Calculated properties

Crystal, Symmetry, Case, Method, Remark, Result, measured
Hg5S4Te, "I-4m2, #119", -, hybrid DFT (HSE06), -, calculated E_gap 0.00 eV, -
ilmenite NiO3Ti, "R-3, #148", -0.5% [0001] uniaxial strain, r2SCAN+rVV10, not the ground state, atomic volume 9.9 Å³ per atom, unstrained NiO3Ti (R-3): volume = 10.08 Å³/atom (diffraction)
FeRbSe2, "C2/c, #15", -, hybrid DFT (HSE06), -, shortest bond length from Fe to its first coordination sphere 2.381 Å; longest Fe–X distance (X = first-shell neighbor) 2.386 Å, -
HfS4Zr, "P2/m, #10", -0.8% (001) biaxial strain, r2SCAN+D3(BJ), -, "strain energy 1.013 meV per atom; average in-plane normal stress (+ tensile, − compressive) -0.815 GPa", -
alpha-O4Sr2V, "I4/mmm, #139", "ε_biax = +2.4% in the (100) plane, all other strains zero", AM05, -, density of states within about 0.2 eV of the Fermi energy 0.346 states/eV per atom; electron spin polarization in an energy window around EF 83.31 %; largest local magnetic moment (spin contribution) 0.761 μ_B, -
S8TiZr3, "R-3m, #166", at 2 GPa, r2SCAN+rVV10, -, atomic volume 21.4 Å³ per atom, -
Hf2N4Ti3, "P-3m1, #164", -, hybrid DFT (HSE06), -, calculated E_gap 0.00 eV, -
Lu3P6YZr2, "Amm2, #38", +0.75% (010) biaxial strain, DFT (r2SCAN), -, unit cell dimension a 5.497 Å; b 5.446 Å; c 16.47 Å; volumetric mass density 6.616 g/cm³; mean nearest-neighbour distance 2.704 Å; shortest bond length from Lu to its first coordination sphere 2.717 Å, -
Cu2Mg3Pb, "P4/mmm, #123", -, PET-OMAD-S (machine-learned potential), -, ΔHf -0.05 eV atom⁻¹, -
CsCl-type InRh, "Pm-3m, #221", -3% (001) biaxial strain, r2SCAN+rVV10, -, "density of states within about 0.2 eV of the Fermi energy 0.309 states/eV per atom; Fermi-surface average of vF 7.245 10⁵ m/s; average in-plane normal stress (+ tensile, − compressive) -1.353 GPa", -
FeGaPb, "F-43m, #216", -, HSEsol, not the ground state, magnetic moment per atom 0.87 μ_B/atom, -
B2CoMo2, "Immm, #71", +1% (001) biaxial strain, BEEF-vdW, -, "density of states within about 0.2 eV of the Fermi energy 0.561 states/eV per atom; strain energy 3.740 meV per atom; average in-plane normal stress (+ tensile, − compressive) 5.889 GPa", -
HfTi2B6, P6/mmm, -, MACE-MPA-0 (machine-learned potential), -, atomic volume 9.1 Å³ per atom, -
NaO3, P21, at 10 GPa, DFT (PBEsol), "doubtful: the cells may differ in a second way, such as a distortion that only some of them made, so their differences needn't come from the stated change", density of states within about 0.2 eV of the Fermi energy 0.518 states/eV per atom, -
AsBNb2, "P63/mmc, #194", -, DFT (r2SCAN), -, electron-phonon resistivity at 300 K 32.0 μΩ·cm, -
FeIn2PdTi2Zn2, "P-4m2, #115", -, DFT (PBEsol), -, transverse wave speed cT in a polycrystalline solid 1.948 km s⁻¹; Debye temperature ΘD from the average sound velocity 263.4 K, -
InGeAlTe3, P3m1, -, DFT (PBEsol), -, electron-phonon resistivity at 300 K 67.2 μΩ·cm, -
scheelite GeO4Zr, -, -, DFT (LDA), -, calculated min. direct gap 3.991 eV, -
BiBr2SbTe2, "Pm, #6", -, rVV10, -, bulk modulus B0 26 GPa, -
Sr2SH2, I4/mmm, -, PET-MAD-S 1.6 (machine-learned potential), -, polycrystalline shear modulus in the Voigt-Reuss-Hill approximation 28.12 GPa; Young's modulus (Voigt–Reuss–Hill average) 70.72 GPa; C11 127.7 GPa; C12 4.75 GPa; C13 17.57 GPa; C33 102.7 GPa, -
chalcopyrite As2SiZn, "I-42d, #122", -, SevenNet-l3i5 (machine-learned potential), -, atomic volume 22.3 Å³ per atom, -
SSe3Sr4, "P4/mmm, #123", -, DFT (LDA), -, hole effective mass (harmonic mean over directions) 0.413 m₀; polycrystalline shear modulus in the Voigt-Reuss-Hill approximation 32.52 GPa; Young's modulus (Voigt–Reuss–Hill average) 80.72 GPa; C11 92.90 GPa; C12 46.53 GPa, -
BaTlS6I, P-6m2, -, SevenNet-0 (machine-learned potential), -, ΔHf -0.49 eV atom⁻¹, -
CuGaLaMg, "F-43m, #216", -, PET-MAD-S 1.6 (machine-learned potential), -, atomic volume 21.4 Å³ per atom, -
AlAs2Ga3P2, "R3m, #160", +2% (11-20) biaxial strain, DD-r2SCANH, -, calculated E_gap 1.79 eV, -
As2In5Sb3, "Imm2, #44", -1.5% (001) biaxial strain, PET-OMat-S (machine-learned potential), -, atomic volume 33.2 Å³ per atom, -
AgCNO, "P21/m, #11", -1% (001) biaxial strain, HSE06+D3, -, calculated E_gap 4.49 eV, -
CdPb3S4, "Pm-3m, #221", -, MACE-MPA-0 (machine-learned potential), -, polycrystalline shear modulus in the Voigt-Reuss-Hill approximation 24.37 GPa; Young's modulus (Voigt–Reuss–Hill average) 62.99 GPa; Γ-point frequency of the computational cell's topmost phonon branch 135.0 1/cm; Voigt-Reuss-Hill Poisson ratio ν_VRH 0.293; longitudinal acoustic velocity (polycrystalline average) 3.461 km s⁻¹; transverse wave speed cT in a polycrystalline solid 1.874 km s⁻¹, -
AuIn2, Fm-3m, -0.5% biaxial strain in the (110) plane, r2SCAN+SOC, -, atomic volume 23.4 Å³ per atom, unstrained AuIn2 (Fm-3m): volume = 22.91 Å³/atom (diffraction)
GeSiTa2Ti2, "P4mm, #99", -, PET-OMat-S (machine-learned potential), -, ΔHf -0.51 eV atom⁻¹, -
C2TaV2, "R-3m, #166", -, optB88-vdW, doubtful: it includes the strain energy of another functional's geometry, ΔHf -0.62 eV atom⁻¹, -
Cs2F4Nb, "I4/mmm, #139", -, DFT (LDA), -, atomic volume 18.2 Å³ per atom, -